Simulation summary

Au$_{2}$Na [#227] / WC / density of states within about 0.2 eV of the Fermi energy: 0.228 states/eV per atom
AlB2-type B$_{2}$Ti, +2.4% uniaxial strain along [1-100], other dimensions held / r2SCAN / density of states within about 0.2 eV of the Fermi energy: 0.124 states/eV per atom / directionally averaged bare plasma frequency: 3.541 eV / ⟨ρλ⟩ (orientational average): 24.39 10⁻¹⁶ Ω m² / E(ε) − E(0): 9.916 meV per atom / uniaxial stress (tension positive): 15.19 GPa
half-Heusler BiMgNi / r2SCAN / density of states within about 0.2 eV of the Fermi energy: 0.474 states/eV per atom / ⟨v$_{F}$⟩: 6.970 10⁵ m/s
L12 In$_{3}$Sc / TPSS / density of states within about 0.2 eV of the Fermi energy: 0.479 states/eV per atom / ⟨v$_{F}$⟩: 6.403 10⁵ m/s
GaN$_{2}$Ta [#156], on the lattice of TaAlN2 / PBE / density of states within about 0.2 eV of the Fermi energy: 0.430 states/eV per atom / ⟨v$_{F}$⟩: 3.830 10⁵ m/s
Zr [Fm-3m] / LDA / density of states within about 0.2 eV of the Fermi energy: 1.432 states/eV per atom / ⟨v$_{F}$⟩: 5.093 10⁵ m/s / directionally averaged bare plasma frequency: 6.926 eV / ⟨ρλ⟩ (orientational average): 5.644 10⁻¹⁶ Ω m²
Al$_{6}$NbW [#65] / r2SCAN / density of states within about 0.2 eV of the Fermi energy: 0.332 states/eV per atom / Hill shear modulus: 102.8 GPa / aggregate Young's modulus Y (VRH): 250.4 GPa / Voigt-Reuss-Hill Poisson ratio ν$_{VRH}$: 0.218 / longitudinal wave speed c$_{L}$ in a polycrystal: 6.916 km/s / S-wave velocity of the polycrystalline material: 4.154 km/s
SnTiY [#129] / r2SCAN (remark: doubtful: the average over energy may be far from the value at the Fermi level itself, and can even change the other way) / density of states within about 0.2 eV of the Fermi energy: 0.956 states/eV per atom
YSi2 [R-3m] / r2SCAN / density of states within about 0.2 eV of the Fermi energy: 0.418 states/eV per atom / ⟨v$_{F}$⟩: 5.773 10⁵ m/s / directionally averaged bare plasma frequency: 4.399 eV / Drude plasma energy ħω_p along the c axis: 3.197 eV / ⟨ρλ⟩ (orientational average): 15.97 10⁻¹⁶ Ω m² / basal-plane resistivity scaling figure of merit (ρ$_{0λ}$): 13.29 10⁻¹⁶ Ω m²
C15 Ir$_{2}$Sr, +3% biaxial strain in the (001) plane, other dimensions held / LDA / density of states within about 0.2 eV of the Fermi energy: 1.152 states/eV per atom
NTiZr [#31] / PBE / density of states within about 0.2 eV of the Fermi energy: 0.499 states/eV per atom
antiperovskite Ca$_{3}$GeN / PBEsol / density of states within about 0.2 eV of the Fermi energy: 0.746 states/eV per atom / Hill shear modulus: 40.61 GPa / aggregate Young's modulus Y (VRH): 99.37 GPa / elastic tensor component C$_{11}$: 108.1 GPa / elastic tensor component C$_{12}$: 35.80 GPa / elastic tensor component C$_{44}$: 43.89 GPa
alpha-Ti / PBEsol / density of states within about 0.2 eV of the Fermi energy: 1.059 states/eV per atom / ⟨v$_{F}$⟩: 2.601 10⁵ m/s / directionally averaged bare plasma frequency: 3.947 eV / intraband plasma energy for polarisation parallel to the basal plane: 3.918 eV / Drude plasma energy ħω_p along the c axis: 4.005 eV / ⟨ρλ⟩ (orientational average): 11.35 10⁻¹⁶ Ω m² [measured: plasma energy 2.52 eV (Drude fit by eye to infrared optical constants)]
D022 Al$_{3}$V / PW91 (remark: doubtful) / density of states within about 0.2 eV of the Fermi energy: 0.196 states/eV per atom
Tl [#194], at 2 GPa / r2SCAN+D4 / density of states within about 0.2 eV of the Fermi energy: 0.393 states/eV per atom / ⟨v$_{F}$⟩: 11.98 10⁵ m/s
PtGa [P213] / LDA / density of states within about 0.2 eV of the Fermi energy: 0.201 states/eV per atom